Simulation summary

SOGGA run on KAlTe2 in P42/m, +1.5% biaxial strain in the (001) plane finished: volume per atom = 47.0 A^3/atom
DFT-r2SCAN run on orthorhombic TiGe2SiO8 in #65 finished: ΔEf = -2.46 eV per atom
DFT-PBEsol run on BeMg6Te7 in R3 finished: crystal density = 3.954 g/cm³, mean nearest-neighbour distance = 2.660 angstrom, lattice parameter a = 11.80 angstrom, length of lattice vector c = 10.95 angstrom, mean distance d_avg of the 4 nearest atoms from the Mg site = 2.785 angstrom
DFT-r2SCAN run on tetragonal Ac2HfN2O2 in #139 finished: lowest photon energy hν with α ≥ 10 μm⁻¹ = 3.765 eV, reflectivity at 589 nm = 19.05 %, n at 589 nm = 2.507, absorption index k at 589 nm = 0.300, n at 193 nm = 2.712, absorption index k at 193 nm = 1.056
DFT-r2SCAN run on cubic Rb2NbCl6 in #225, with the lattice vectors of Rb2NbBr6 finished: mean nearest-neighbour distance = 2.723 angstrom, mean distance between the Cl site and its first-shell neighbors = 2.427 angstrom
DFT-r2SCAN run on tetragonal yttrium orthovanadate in #141 finished: bulk modulus K = 141 GPa [experiment: bulk modulus 130 GPa (powder, high-pressure X-ray diffraction in nitrogen)]
DFT-r2SCAN run on orthorhombic La2Hg6SiGe in #38, with the lattice vectors of La2Zn6SiGe finished: mean nearest-neighbour distance = 2.564 angstrom, mean distance between the Hg site and its first-shell neighbors = 2.600 angstrom
WC run on rhombohedral GaCoF6 in #148 (remark: doubtful: it includes the strain energy of another functional's geometry) finished: ΔEf = -2.09 eV per atom
DFT-HSE06 run on orthorhombic Pb2Ti2O5 in #47 finished: N(E) within ~0.2 eV of EF = 0.110 states/eV per atom
DFT-r2SCAN run on rhombohedral GaIn4AsP4 in #160 finished: crystal density = 4.806 g/cm³, mean nearest-neighbour distance = 2.505 angstrom, lattice parameter a = 4.143 angstrom, length of lattice vector c = 50.75 angstrom, mean distance d_avg of the 4 nearest atoms from the P site = 2.535 angstrom
DFT-r2SCAN run on ZrTe2, sheet finished: mean nearest-neighbour distance = 2.915 angstrom, thickness t measured between outermost atomic centres = 3.526 angstrom, lattice parameter a = 4.021 angstrom, mean distance d_avg of the 3 nearest atoms from the Te site = 2.915 angstrom
DFT-r2SCAN run on monoclinic Y5ScSb6 in #12, (001) biaxial strain, ε = +1.5% finished: lattice parameter a = 7.658 angstrom, lattice constant b = 13.26 angstrom, length of lattice vector c = 7.472 angstrom, crystal density = 5.683 g/cm³, mean nearest-neighbour distance = 3.059 angstrom, minimum first-shell coordination distance d_min of Sc = 3.027 angstrom
DFT-PBEsol run on monoclinic MgMn3SeSTe2 in #8 finished: ΔEf = -0.32 eV per atom
DFT-r2SCAN run on Ag2ZnSiS4 in Pc, +1.5% uniaxial strain along [010] finished: volume per atom = 20.9 A^3/atom
DFT-r2SCAN run on La2N in P63mc finished: volume per atom = 26.5 A^3/atom
DFT-HSE06 run on trigonal Rb2NaCoH6 in #164, +2.4% [0001]/[1-100] shear strain finished: mean nearest-neighbour distance = 1.884 angstrom, minimum first-shell coordination distance d_min of Rb = 2.811 angstrom, largest Rb–ligand distance in the first coordination shell = 3.014 angstrom